r2SCAN gives Mg3NiU2Ru3SbO20 (Cmm2) a V/N of 11.3 Å3/atom.
r2SCAN gives Co3Se4 (P2/m) a V/N of 16.9 Å3/atom. Experiment gives Co3Se4 (C2/m) a volume of 16.29 Å³/atom (diffraction).